DFT results

HSE06 predicts that Ta2MnRu [Fm-3m] has a C44 of 121.5 GPa, a Poisson's ratio from the Hill-averaged bulk and shear moduli of 0.284, a polycrystalline P-wave velocity of 5.582 km/s, a S-wave velocity of the polycrystalline material of 3.066 km/s and a Debye temperature from elastic constants of 413.5 K.
PBEsol gives Mg4Cu2In [No. 166] a density of states within about 0.2 eV of the Fermi energy of 0.350 states/eV per atom, a Hill-averaged shear modulus GH of 13.29 GPa, an E_VRH of 36.74 GPa, a C11 of 84.98 GPa, a C12 of 65.65 GPa and a C13 of 27.60 GPa.
HSE06 gives Li2BaSrSb2 [No. 115] a formation energy from the elements of -0.90 eV/atom.
PBEsol predicts that BaCu2SiS4 [No. 121] (constrained to the SrCu2SiS4 lattice) has a wavenumber of the lowest-lying optical phonon at the Brillouin zone centre (negative if imaginary) of 53.60 cm^-1.
r²SCAN predicts that K4BrCl3 [No. 44] has a me* of 0.52 m₀.
LDA predicts that Tl2ICl [No. 38] ((001)-plane biaxial strain: -1%) has a strain energy Es of 1.069 meV per atom and an average in-plane stress (σxx + σyy)/2 (tensile > 0) of -0.545 GPa.
Experimentally, unstrained Co (P63/mmc) has a volume of 11.08 Å³/atom (diffraction). EAM (force field) predicts that hcp Co [P63/mmc] (+1% uniaxial strain along [1-100]) has a cell volume per atom of 11.2 Å^3/atom.
HSE06 gives Ba6Se3Te2S [No. 12] an average bond length from Te to its 6 closest atoms of 3.425 angstrom and an average bond length from S to its 6 closest atoms of 3.267 angstrom.
r²SCAN gives Y4BiAsO4 [Cmmm] (remark: doubtful: the cell and its end members may not have kept one structure) an energy relative to the composition-weighted average of Y2BiO2 and Y2AsO2 in their I4/mmm forms of 11.24 meV per atom.
MACE-MPA-0 (machine-learned potential) gives Mn2Hg2STe3 [R3m] a wavenumber of the lowest-lying optical phonon at the Brillouin zone centre (negative if imaginary) of 19.45 cm^-1.
r²SCAN gives FrPtO2 [Cmcm] a cell volume per atom of 26.1 Å^3/atom.
rSCAN predicts that BeCu2Br4 [I-42m] has a cell volume per atom of 23.7 Å^3/atom.
HSE06 predicts that Ca2ZnSn [No. 123] has a bulk modulus of 36 GPa.
vdW-DF-C09 gives Ti3Mg2 [No. 166] a formation energy from the elements of 0.27 eV/atom.
r²SCAN gives Cs4Ca2Te3S [Cm] (+1.5% shear strain between [001] and [010]) a calculated minimum direct band gap of 2.986 eV.
HSEsol+SOC predicts that W2Al [No. 139] (constrained to the V2Al lattice) has a density of states within about 0.2 eV of the Fermi energy of 0.615 states/eV per atom and an average Fermi velocity of 4.272 10⁵ m/s.
PBEsol predicts that PdAuIn [No. 74] (constrained to the NiAuIn lattice) has a density of states within about 0.2 eV of the Fermi energy of 0.347 states/eV per atom.
MACE-MPA-0 (machine-learned potential) gives Ca2Cu2PAs [No. 187] (uniaxially strained by -0.8% along [1-100]) a cell volume per atom of 19.4 Å^3/atom.
PBEsol predicts that Mg4TeO7 [R3] (remark: doubtful) has a hole effective mass mh* harmonically averaged over directions of 2.723 m₀.
SevenNet-0 (machine-learned potential) predicts that TaPd [No. 129] (uniaxial ε_[100] = +1.6%, ε⊥ = 0) (remark: without LO-TO splitting) has a highest phonon wavenumber at q = 0 (without LO–TO splitting) of 181 cm^-1.
SevenNet-l3i5 (machine-learned potential) gives CaMn2As2 [No. 164] ((0001)-plane biaxial strain: +1%) (remark: not the ground state) a cell volume per atom of 19.6 Å^3/atom.
HSE06 predicts that Sn3Sb2 [No. 164] (remark: doubtful: it includes the strain energy of another functional's geometry) has a formation energy from the elements of 0.16 eV/atom.
AM05 gives Cd2ZnSSe2 [No. 44] a wavenumber of the lowest-lying optical phonon at the Brillouin zone centre (negative if imaginary) of 36.54 cm^-1.
Measurements on unstrained Bi2Se3 (phase not stated) find a band gap of 0.3 eV (bulk, approximate). HSE06 gives dibismuth triselenide [No. 11] ((100)-plane biaxial strain: -4.5%) a calculated band gap of 1.61 eV.
N12-SX gives La4Pd2Zn2BC [No. 139] (uniaxially strained by +2.4% along [100]) a calculated band gap of 0.00 eV.
HISS+SOC gives SnHg2ZnTe4 [No. 115] a me* of 0.18 m₀.
r²SCAN gives KNa2LaI6 [R3] (+0.5% biaxial strain in the (0001) plane) a wavenumber of the lowest-lying optical phonon at the Brillouin zone centre (negative if imaginary) of 31.47 cm^-1, a one-third of the trace of the high-frequency dielectric tensor of 3.220, a polarization-averaged long-wavelength refractive index of 1.794 and an extraordinary minus ordinary refractive index of 0.000.
r²SCAN predicts that Pb4SSe3 [No. 47] has a formation energy from the elements of -0.68 eV/atom.
r²SCAN gives Ca2LaNbO6 [No. 12] a mean distance d_avg of the 5 nearest atoms from the Ca site of 2.381 angstrom.
PBEsol gives CaYGaSi [Amm2] a density of states within about 0.2 eV of the Fermi energy of 0.661 states/eV per atom, a Hill-averaged shear modulus GH of 45.81 GPa, an E_VRH of 111.4 GPa, an unscreened plasma energy averaged over polarisation directions of 2.760 eV, a (ρλ)_avg over directions of 19.57 10⁻¹⁶ Ω m² and a Poisson's ratio from the Hill-averaged bulk and shear moduli of 0.216.
PET-OMAD-S (machine-learned potential) predicts that CdZn5Se2Te4 [No. 156] (remark: without LO-TO splitting) has a highest phonon wavenumber at q = 0 (without LO–TO splitting) of 224 cm^-1.
When As2Te3 (C2/m) is measured, a = 14.337, b = 4.015, c = 9.887 Å (powder diffraction, on the paper's own axes). When unstrained As2Te3 (C2/m) is measured, the density is 6 g/cm³ (300 K). r²SCAN+D3(BJ) predicts that α-diarsenic tritelluride [No. 12] (uniaxially strained by -1.5% along [001]) has a cell parameter a of 14.61 angstrom, a b of 4.035 angstrom, a c-axis length of 9.821 angstrom, a theoretical density of 6.135 g/cm3, a nearest-neighbor distance averaged over all atoms of 2.707 angstrom and a minimum first-shell distance around Te of 2.640 angstrom.